{"formula": "BiSb3Se2TeS3", "case": "sheet", "xc": "GGA-PBE", "remark": "doubtful: it includes the strain energy of another functional's geometry", "mixing enthalpy ΔH_mix with respect to BiSb₃Se₂Te₄ and BiSb₃Se₂S₄ in the same 2D structure [meV per atom]": 3.724}
{"formula": "PdCo(100)", "sg": "Pmmn, orthorhombic", "case": "5.3 Å thick", "xc": "r²SCAN", "magnetization M [μB/atom]": 1.2}
{"formula": "Mo₃SSe₃Te₂", "case": "neutral Mo vacancy defect (next to 2 S, 2 Se and 2 Te) in a sheet, periodic cell with 27 atoms", "xc": "GGA-PBEsol", "calculated width of the largest electronic gap close to EF [eV]": 0.393}
{"formula": "SnAl₂Ga₄Li₄Ge", "sg": "Cm, monoclinic", "xc": "PET-OMat-S (machine-learned potential)", "average volume per atom [Å^3/atom]": 19}
{"formula": "GeSb2Se4", "sg": "R-3m", "xc": "GGA-PBE", "remark": "doubtful", "N(E) within ~0.2 eV of EF [states/eV per atom]": 0.283}
{"formula": "KLi3", "sg": "Fm-3m", "xc": "GGA-PBEsol", "calculated VBM–CBM gap [eV]": 0.0}
{"formula": "MgTi(110)", "sg": "Pm3̄m, cubic", "case": "7.1 Å thick", "xc": "GGA-PBEsol", "surface energy per unit area [J m⁻²]": 1.5}
{"formula": "Al₂AsBi", "sg": "P3m1, trigonal", "case": "neutral Al vacancy defect (next to 1 As and 3 Bi), 36-site supercell, all Δμ = 0 relative to the elemental phases", "xc": "MACE-MPA-0 (machine-learned potential)", "defect formation enthalpy ΔHf [eV]": 0.4}
{"formula": "Al₃Ti", "case": "thin (100)-oriented layer, thickness t ≈ 10 Å", "xc": "GGA-PBE", "calculated VBM–CBM gap [eV]": 0.0}
{"formula": "PtCo₆Fe", "sg": "P4/mmm, tetragonal", "case": "neutral Co vacancy defect (next to 8 Co and 4 Pt), periodic cell with 32 atoms", "xc": "GGA-PBEsol", "N(E) within ~0.4 eV of EF [states/eV per atom]": 1.211, "spin polarization around the Fermi energy [%]": -51.11, "net spin magnetic moment per cell [μB]": 49.5, "highest spin moment of any atom [μB]": 2.507}
{"formula": "Bi₄Te₃S₃", "case": "atomically thin sheet", "xc": "HSE", "electron affinity χ [eV]": 5.0}
{"formula": "zinc-blende BeTe", "case": "Sb at the Te position, on 1 of 16 sublattice sites", "xc": "r²SCAN", "a-axis length [Å]": 5.657, "mean dopant–neighbour distance over the 4 closest atoms [Å]": 2.423, "relative change in volume per atom [%]": -0.301}
{"formula": "Zn₂CdMgO₄(010)", "sg": "Amm2, orthorhombic", "case": "7.8 Å thick", "xc": "GGA-PBEsol", "ionization potential [eV]": 5.6}
{"formula": "rock-salt PbTe", "sg": "Fm-3m", "case": "(001) surface, 9.7 Å film", "xc": "WC", "calculated VBM–CBM gap [eV]": 0.7, "experimental value": "bulk PbTe (Fm-3m): band gap = 0.3 eV (298 K)"}
{"formula": "Sc₄YN₅(100)", "sg": "C2/m, monoclinic", "case": "18.6 Å thick", "xc": "GGA-PBEsol", "surface energy per unit area [J m⁻²]": 3.1}
{"formula": "CdTi(100)", "sg": "P4/nmm, tetragonal", "case": "7.2 Å thick", "xc": "PET-OMat-S (machine-learned potential)", "surface energy per unit area [J m⁻²]": 1.3}
{"formula": "orthorhombic PtSi", "sg": "Pnma, orthorhombic", "xc": "GGA-PBE", "average volume per atom [Å^3/atom]": 15, "experimental value": "volume = 14.79 Å³/atom (diffraction)"}
{"formula": "15R-SiC", "case": "neutral C self-interstitial, periodic cell with 40 atoms", "xc": "DFT-LDA", "remark": "doubtful: the moment doesn't fit the electron count, so bands are partly filled on this k-mesh", "net spin magnetic moment per cell [μB]": 0.808, "highest spin moment of any atom [μB]": 0.353}
{"formula": "TiCeS₂", "sg": "R3̄m, rhombohedral", "xc": "GGA-PBEsol", "remark": "doubtful", "N(E) within ~0.2 eV of EF [states/eV per atom]": 1.439}
{"formula": "MnP-type PdSi(001)", "sg": "Pnma, orthorhombic", "case": "12.2 Å thick", "xc": "GGA-PBEsol", "⟨dNN⟩ [Å]": 2.423, "film thickness (nucleus to nucleus) [Å]": 11.00, "minimum distance between any two atoms [Å]": 2.408}
{"formula": "ZnHgSe₂(112̄0)", "sg": "P3m1, trigonal", "case": "8.3 Å thick", "xc": "GGA-PBEsol", "calculated VBM–CBM gap [eV]": 1.2}
{"formula": "Li3Ag", "sg": "Fm-3m", "case": "(110) surface, 9.1 Å film", "xc": "PET-OMat-S (machine-learned potential)", "surface energy per unit area [J m⁻²]": 0.5}
{"formula": "TaNb4Ru5", "sg": "C2/m", "xc": "SevenNet-0 (machine-learned potential)", "lowest Γ-point phonon frequency excluding acoustic modes (imaginary reported as negative) [cm^-1]": 31.65}
{"formula": "CuSr₂O₄(001)", "sg": "I4/mmm, tetragonal", "case": "12.1 Å thick", "xc": "DFT-LDA", "⟨dNN⟩ [Å]": 2.062, "film thickness (nucleus to nucleus) [Å]": 9.829, "minimum distance between any two atoms [Å]": 1.895}
{"formula": "Zn₂SiO₄", "sg": "I4̄2d, tetragonal", "xc": "HSE", "calculated width of the largest electronic gap close to EF [eV]": 4.739, "calculated ε(lowest unoccupied) − ε(highest occupied) [eV]": 4.739, "experimental value": "Zn2SiO4 (willemite, R-3): band gap = 5.4 eV"}
{"formula": "Ga₃Te₂Se", "case": "Bi at the Se position (site 1 of 2) in a sheet, dopant: Bi, 25%", "xc": "GGA-PBEsol", "calculated width of the largest electronic gap close to EF [eV]": 1.014, "calculated ε(lowest unoccupied) − ε(highest occupied) [eV]": 0.000}
{"formula": "CoC₂N₂S₂", "sg": "C2/m, monoclinic", "case": "atomically thin sheet, thickness 1 layer", "xc": "HSEsol", "highest spin moment of any atom [μB]": 0.889}
{"formula": "Ge₂Sb₂Te₅", "sg": "Cm, monoclinic", "case": "neutral Te vacancy defect (site 4 of 5), periodic cell with 36 atoms", "xc": "GGA-PBE", "calculated ε(lowest unoccupied) − ε(highest occupied) [eV]": 0.000}
{"formula": "cubic CdF₂(110)", "case": "5.8 Å thick", "xc": "GGA-PBEsol", "calculated VBM–CBM gap [eV]": 2.6, "experimental value": "bulk CdF2 (Fm-3m): band gap = 8.0 eV (approximate)"}
{"formula": "WMo₂O₉", "sg": "Cmmm, orthorhombic", "xc": "r²SCAN", "density [g/cc]": 4.829, "⟨dNN⟩ [Å]": 1.897, "a-axis length [Å]": 7.373, "b lattice parameter [Å]": 12.79, "lattice parameter c [Å]": 3.792, "average distance between W and its 6 nearest neighbours [Å]": 1.899}
{"formula": "Mo₂TiWTe₈", "sg": "Cm, monoclinic", "case": "neutral Te vacancy defect (site 3 of 4), 24-site supercell, all Δμ = 0 relative to the elemental phases", "xc": "optB88-vdW", "remark": "doubtful: it includes the strain energy of another functional's geometry", "defect formation enthalpy ΔHf [eV]": 3.0}
{"formula": "GeSi₉", "sg": "Cm, monoclinic", "case": "neutral Si vacancy defect (site 8 of 9), periodic cell with 30 atoms", "xc": "r²SCAN", "net spin magnetic moment per cell [μB]": 2.001, "highest spin moment of any atom [μB]": 0.178}